DFT results

| formula | symmetry | case | functional | remark | result | experiment |
|---|---|---|---|---|---|---|
| ScMnGe | P-62m | - | DFT-r2SCAN | - | total magnetic moment per atom 1.18 μB/atom | - |
| Hf₂ZrTi₃N₆ | C2/m | under uniaxial strain of +1.6% in the [100] direction | rev-vdW-DF2 | - | calculated band-gap energy 0.00 eV | - |
| SrAlGaGe₂O₈ | P3 | - | DFT-r2SCAN | - | calculated density 3.925 g/cc; average nearest-neighbor distance 1.800 Å; cell length a 5.346 Å; unit-cell parameter c 7.822 Å; average distance between Al and its 4 nearest neighbours 1.757 Å; average distance between Ga and its 4 nearest neighbours 1.826 Å | - |
| SrAg₂SiSSe₃ | P1 | - | MACE-MPA-0 (machine-learned potential) | - | enthalpy of formation -0.77 eV per atom | - |
| HfZrAu2Al2 | Amm2 | - | DFT-r2SCAN | doubtful: the cell and its end members may not have kept one structure | enthalpy of mixing ΔH_mix from the P-6m2 end members ZrAuAl and HfAuAl -14.13 meV atom⁻¹ | - |
| Al₅N₂PAs₂ | Cm | - | PET-OMat-S (machine-learned potential) | - | Debye characteristic temperature from elastic data 526.1 K | - |
| ordered Hf₀.₅Ti₁.₅Ge | Fmm2 | - | DFT-PBEsol | - | D(E) averaged from about 0.4 eV below to about 0.4 eV above EF 0.634 states/eV per atom; VRH shear modulus G 97.13 GPa; Young's modulus E in the Hill approximation 236.4 GPa; highest Γ-point phonon frequency of the simulation cell 325.8 1/cm; enthalpy of mixing ΔH_mix from the I4/mcm end members Hf₂Ge and Ti₂Ge 21.16 meV atom⁻¹; Poisson's ratio (Hill) 0.217 | - |
| NiAs-type aluminum arsenide | - | (0001) biaxial strain, ε = -1.2% | DFT-HSE06 | without LO-TO splitting | highest optical phonon frequency at Γ 401 1/cm | unstrained AlAs (zinc blende, F-43m): highest zone-centre phonon = 363 cm⁻¹ (Raman) |
| Sc₃Si₅ | P-62m | - | DFT-HSE06 | - | atomic volume 16.6 Å³ per atom | - |
| Si7C | Pmm2 | - | DFT-HSE06 | - | atomic volume 17.2 Å³ per atom | - |
| ZrTiNbGa | Cmm2 | - | DFT-PBEsol | - | atomic volume 17.6 Å³ per atom | - |
| sodium yttrium sulfide | P-3m1 | - | sX-LDA | - | atomic volume 22.1 Å³ per atom | NaYS2 (R-3m): volume = 22.49 Å³/atom (302 K, diffraction) |
| ordered Sn₀.₆Si₀.₃Ge₀.₁ | R3m | under uniaxial strain of +1% in the [11-20] direction | GFN1-xTB (tight binding) | without LO-TO splitting | highest optical phonon frequency at Γ 371 1/cm | - |
| Y₂Sc₂Se₃S | Pm | (001) biaxial strain, ε = -2% | HISS | - | calculated band-gap energy 0.00 eV | - |
| Mg₂SiGeSe₆ | R3 | - | rMS-RPBEl | - | atomic volume 22.4 Å³ per atom | - |
| LaPdSi | I4₁md | under uniaxial strain of +1.5% in the [110] direction | DFT-PBEsol | - | lowest optical phonon frequency at Γ (imaginary shown as negative) 71.35 1/cm | - |
| silica | C222₁ | [100], [010] shear strain component = +3.6% | HSE06+BSE | - | binding energy of the lowest zero-momentum exciton 1.291 eV; 589 nm refractive index with excitonic contributions included 1.542 | unstrained SiO2 (α-quartz, P3121): exciton binding energy = 0.6 eV (single crystal, approximate, absorption edge minus first exciton peak), refractive index = 1.5442 (at 589.2 nm) |
| In₆P₃NSb₂ | P3m1 | - | DFT-r2SCAN | - | atomic volume 26.9 Å³ per atom | - |
| FePt₂Mn | C2/m | - | DFT-PBEsol | - | cell length a 5.452 Å; cell parameter along the b axis 7.356 Å; unit-cell parameter c 2.736 Å; calculated density 15.16 g/cc; average nearest-neighbor distance 2.664 Å; average distance between Mn and its 12 nearest neighbours 2.688 Å | - |
| TaPtCu4 | F-43m | - | BLYP | - | D(E) averaged from about 0.2 eV below to about 0.2 eV above EF 0.545 states/eV per atom | - |
| Ba5SrS2Se4 | C2/m | - | r2SCAN+D3(BJ)+SOC | - | atomic volume 34.0 Å³ per atom | - |
| Cd₂Hg₂SeS₂Te | Pm | - | Stillinger-Weber (force field) | - | VRH shear modulus G 25.10 GPa; Young's modulus E in the Hill approximation 65.31 GPa; highest Γ-point phonon frequency of the simulation cell 354.7 1/cm; enthalpy of mixing ΔH_mix from the Pm end members Cd₂Hg₂Se₃Te and Cd₂Hg₂S₃Te -4.008 meV atom⁻¹; Poisson's ratio (Hill) 0.301; aggregate compressional wave velocity VP 3.621 km s⁻¹ | - |
| SnPbGe₃Si₃ | Pm | (001) biaxial strain, ε = -2% | PET-OMAD-S (machine-learned potential) | without LO-TO splitting | highest optical phonon frequency at Γ 391 1/cm | - |
| CuIn | P6₃/mmc | under uniaxial strain of +1.5% in the [1-100] direction | MACE-MPA-0 (machine-learned potential) | without LO-TO splitting | highest optical phonon frequency at Γ 207 1/cm | - |
| L12 PdCu₃ | - | pressure: 3 GPa | DFT-PBEsol | - | atomic volume 12.1 Å³ per atom | PdCu3 (Pm-3m) at ambient pressure: volume = 12.56 Å³/atom (diffraction) |
| BeZnPb₂As₄ | I-4 | - | DFT (LDA) | - | D(E) averaged from about 0.4 eV below to about 0.4 eV above EF 0.115 states/eV per atom | - |
| Al₂Te₅ | Cmc2₁ | - | HSE06+D3 | - | calculated min. direct gap 1.846 eV | - |
| K₆Au₄BrCl | I4/mmm | - | DFT-HSE06 | - | Debye characteristic temperature from elastic data 136.1 K | - |
| BaSrAlNbO₆ | F-43m | - | DFT-r2SCAN | - | enthalpy of formation -3.31 eV per atom | - |
| BaAsF | Cmcm | (001) biaxial strain, ε = +2% | DFT-r2SCAN | - | longest F bond length in the first coordination shell 2.704 Å; out-of-plane strain normal to (001) -0.688 % | - |
| MgHg₄SeTe₄ | Imm2 | pressure: 1 GPa | DFT-PBEsol | - | atomic volume 32.1 Å³ per atom | - |
| Co2NiSi3P6 | C2 | - | DFT-PBEsol | - | atomic volume 16.3 Å³ per atom | - |